First-principles data

compound  symmetry  system  theory  mean atomic volume [Å³/atom]  lab value
MoP  P-6m2  +1.5% biaxial strain in the (10-10) plane  PET-OMat-S (machine-learned potential)  14.8  unstrained MoP (P-6m2): volume = 14.35 Å³/atom (diffraction)
NiB  Cmcm  -3.6% biaxial strain in the (100) plane  CHGNet 0.3.0 (machine-learned potential)  7.9  unstrained NiB (Cmcm): volume = 8.02 Å³/atom (diffraction)
CaCN₂  R3̄m  at 4 GPa  GGA-PBE  14.1  CaCN2 (R-3m) at ambient pressure: volume = 14.54 Å³/atom (diffraction)
zinc-blende BP  -  -  GGA-PBEsol  11.6  volume = 11.77 Å³/atom (diffraction)
RhPtAgAl₃ intermetallic  P4mm  -  GGA-PBE  14.9  -
TiRuAgCu  I-4m2  -  PET-MAD-S 1.6 (machine-learned potential)  14.4  -
vanadium niobium nitride (VNb₃N₄)  P6̄m2  -  GGA-PBEsol  10.1  -
4H-Ag  -  at 2.5 GPa  r²SCAN  17.0  Ag (P63/mmc) at ambient pressure: volume = 18.04 Å³/atom (diffraction)
CaAlSiH  P3m1  -  GGA-PBEsol  16.7  -
indium aluminum phosphide (InAlP₂)  P4̄m2  -  optB88-vdW  23.6  -
HfZr2C3  I4/mmm  -  DFT-LDA  12.4  -
layered α-LiAlO₂  -  -  PW91  8.2  LiAlO2 (P41212): volume = 10.52 Å³/atom (diffraction)
Pb4Te3Se  Pm-3m  -  GFN1-xTB (tight binding)  29.2  -
β-CoAl  -  +2.25% uniaxial strain along [110]  r²SCAN  11.4  -
Zr₂Ga intermetallic  I4/mcm  -  SevenNet-l3i5 (machine-learned potential)  20.5  volume = 20.39 Å³/atom (diffraction)
sodium copper oxide (NaCuO₂)  C2/m  -  optB88-vdW  11.9  volume = 11.45 Å³/atom (diffraction)
white tin (Sn)  -  -  LDA+SOC  26.4  volume = 27.06 Å³/atom (298 K, diffraction)
GaBP2  P3m1  -  PBEsol+D3(BJ)  15.5  -
Ga₂PN  P4̄m2  -  GGA-PBEsol  15.4  -
zinc-blende GaAs  F-43m  at 1.5 GPa  PET-OMat-S+D3(BJ) (machine-learned potential)  22.5  GaAs (F-43m) at ambient pressure: volume = 22.59 Å³/atom (diffraction)
6H-SiC  P6₃mc  +1.5% uniaxial strain along [0001]  GFN1-xTB (tight binding)  11.4  unstrained SiC (6-layer polytype, P63mc): volume = 10.36 Å³/atom (diffraction)
wurtzite GeC  -  at 4.5 GPa  GGA-PBEsol  11.7  -
TiW2N3  P-6m2  -  r²SCAN  10.0  -
Ti  Fm3̄m  -  EAM (force field)  17.8  Ti (P63/mmc): volume = 17.66 Å³/atom (diffraction)
delafossite InCuO₂  -  -  PET-OMAD-S (machine-learned potential)  13.7  volume = 13.60 Å³/atom (diffraction)
rock-salt PbSe  Fm-3m  -  SCAN  29.1  volume = 28.45 Å³/atom (120 K, diffraction)
Y2ScAlN4  R-3m  -  DFT-LDA  11.7  -
yttrium boride (YB₆)  Pm3̄m  +3% biaxial strain in the (001) plane  GGA-PBEsol  10.2  -
Mg2Si  Fm-3m  -0.8% biaxial strain in the (001) plane  PET-MAD-S 1.6+D3(BJ) (machine-learned potential)  20.5  unstrained Mg2Si (Fm-3m): volume = 21.34 Å³/atom (diffraction)
aluminum tungsten ruthenium carbide (AlWRuC)  P6̄m2  -  GGA-PBEsol  12.1  -
calcium zinc phosphide (Ca₂ZnP₂)  I4/mmm  -  PET-OMat-S (machine-learned potential)  26.1  -
wurtzite GaN  P63mc  -1% uniaxial strain along [0001]  GFN1-xTB (tight binding)  12.9  unstrained GaN (P63mc): volume = 11.52 Å³/atom (diffraction)